{"formula": "Mn2Pt3", "sg": "I4/mmm", "xc": "PBE", "calculated electronic band gap [eV]": 0.0}
{"formula": "K2CoPdF6", "sg": "No. 127", "xc": "r2SCAN+U", "calculated electronic band gap [eV]": 2.0}
{"formula": "CsGaB2O5", "sg": "No. 5", "xc": "HSE06", "calculated electronic band gap [eV]": 6.3}
{"formula": "BaCdF4", "sg": "No. 36", "xc": "r2SCAN0", "calculated electronic band gap [eV]": 7.1}
{"formula": "KSnSb", "sg": "No. 186", "xc": "r2SCAN+rVV10", "calculated electronic band gap [eV]": 0.6, "observed": "band gap = 0.54 eV (powder, diffuse reflectance)"}
{"formula": "Cs2PtBrCl3", "sg": "No. 38", "xc": "HSE06", "calculated electronic band gap [eV]": 3.4}
{"formula": "RbHS", "sg": "P4/nmm", "xc": "HSE06", "calculated electronic band gap [eV]": 4.1}
{"formula": "TlBiO2", "sg": "Pmma", "xc": "r2SCAN+rVV10", "calculated electronic band gap [eV]": 1.2}